Boltzmann equation in r²SCAN run on MgHgO2 [R-3m] finished: ratio of coherence conductivity κc to total lattice thermal conductivity κL at room temperature (BTE with the r2SCAN functional) = 0.98 %, κL anisotropy (max/min) at room temperature from the r²SCAN phonon BTE = 1.60, minimum over directions of the r2SCAN lattice thermal conductivity (LTC) at room temperature = 18.1 W/m-K, average phonon linewidth-to-frequency ratio at room temperature from the Boltzmann transport equation with r2SCAN = 2.02 %, directionally averaged lattice thermal conductivity κL at room temperature from the r2SCAN phonon BTE = 21.69 W/m-K
PBEsol, with the gap widened to HSE06's run on ordered Sc0.5In0.5N [Pna21] finished: ion-clamped dielectric constant (Eg increased to the HSE06 value) = 5.8, static permittivity εs (HSE06-corrected band gap) = 12.0
r2SCAN run on chalcopyrite CuInS2 [I-42d] finished: ΔHf = -0.64 eV atom⁻¹; vs experiment: formation enthalpy = -221.7 kJ/mol
r2SCAN run on NaGdTiO4 [Pbcm] finished: incompressibility = 118 GPa
r2SCAN run on Sr3(BO3)2 [R-3c] (remark: without LO-TO splitting) finished: highest optical phonon frequency at Γ = 1241 cm⁻¹
r2SCAN run on HoTaC2 [R-3m] finished: theoretical density = 11.83 g/cc, decomposition energy (negative if stable) = -57 meV/atom, density of states at the Fermi level = 0.14 per eV per atom
r2SCAN run on (010)-oriented ErNbO4 surface [C2/c] finished: surface energy γ = 0.84 J/m2
r2SCAN run on Bi2Si3O9 [P63/m] finished: optical permittivity ε_opt = 3.39, min ω_opt(Γ) = 63 cm⁻¹, highest zone-centre vibrational frequency including the LO shift = 1101 cm⁻¹
r2SCAN run on CaYZn4 [Immm] finished: theoretical density = 5.26 g/cc, decomposition energy (negative if stable) = 16 meV/atom, cohesive energy = 2.38 eV atom⁻¹, density of states at the Fermi level = 0.48 per eV per atom
r²SCAN+rVV10 run on (103)-oriented KBa4O5 surface [Immm] finished: surface energy γ = 0.55 J/m2
r2SCAN run on Y4Mg3Ir2 [P2/m] finished: net magnetic moment μ = 0.00 μ_B/atom
r2SCAN run on Rh7Ge [Cmmm] finished: theoretical density = 11.95 g/cc, decomposition energy (negative if stable) = 71 meV/atom, cohesive energy = 5.35 eV atom⁻¹, density of states at the Fermi level = 1.18 per eV per atom
r2SCAN run on zinc blende BePo finished: phonon thermal conductivity κph in the direction where it is highest, from the Boltzmann equation with r2SCAN at room temperature = 49.22 W/m-K
r2SCAN run on Fe7Ni5 [Cmmm] finished: ΔHf = -0.04 eV atom⁻¹
r²SCAN+rVV10 run on Rb2Zn3SiAs4 [C222] finished: theoretical density = 4.85 g/cc, decomposition energy (negative if stable) = -4 meV/atom, cohesive energy = 2.83 eV atom⁻¹
phonons alone in PBEsol, with the spins held in order, at 300 K run on Fe5Ir4 [I4/mmm] finished: phonon-limited electron mean free path at room temperature = 2.4 nm, phonon-limited electrical resistivity at room temperature = 58.34 micro-ohm cm